LiOsCa₂O₆ (Fm3̄m, #225)
functional: r²SCAN
formation energy from the elements: -2.1 eV per atom

Fe2PtNi9 (P4/mmm), -2% uniaxial strain along [100]
functional: PET-OMat-S (machine-learned potential)
E_strained − E_unstrained: 2.090 meV atom⁻¹
σ (uniaxial, tension positive): -2.869 GPa

L12 Pd₃Mn (Pm3̄m, #221)
functional: MACE-MPA-0 (machine-learned potential)
volume per atom: 15 A^3/atom
measured: Pd3Mn (I4/mmm): volume 14.83 Å³/atom (diffraction)

ScH₃O₃ (P6₃/m, #176)
functional: PBEsol
remark: without LO-TO splitting
top zone-centre optical mode: 3577 cm⁻¹

PbTiCSe (R3m, #160)
functional: rev-vdW-DF2
formation energy from the elements: 0.1 eV per atom

Li2TaSbO6 (R3), +1.2% biaxial strain in the (11-20) plane
functional: PBEsol
volume per atom: 11 A^3/atom

ordered Mg₀.₂₅Cd₀.₅Hg₀.₂₅S (Cm, #8)
functional: HSE06@PBE
calculated minimum direct energy gap: 2.034 eV

CdHgZnSe3 (Imm2)
functional: PBE
formation energy from the elements: -0.5 eV per atom